| Crystal | Symmetry | Case | Functional | Volume [Å³/atom] | measured |
|---|---|---|---|---|---|
| Co4Ni5Pt | Amm2 | - | DFT-PBEsol | 11 | - |
| PtAu4 | Immm | - | DFT-PBEsol | 17 | - |
| LaPd2Sb | Fm-3m | - | DFT-HSE06 | 21 | - |
| LaAuO2 | Pnnm | - | AM05 | 17 | - |
| LaIrGa2 | Cmcm | - | BEEF-vdW | 21 | - |
| C6H15N3O7 | P21 | at 1.5 GPa | r2SCAN+D3(BJ) | 8 | C6H15N3O7 (P21) at ambient pressure: volume = 8.83 Å³/atom (293 K, diffraction) |
| V6WPd | Pmmm | - | MACE-MPA-0 (machine-learned potential) | 14 | - |
| Sr4In2Zn6Sn3Ge5 | Fmm2 | - | PET-OMat-S (machine-learned potential) | 24 | - |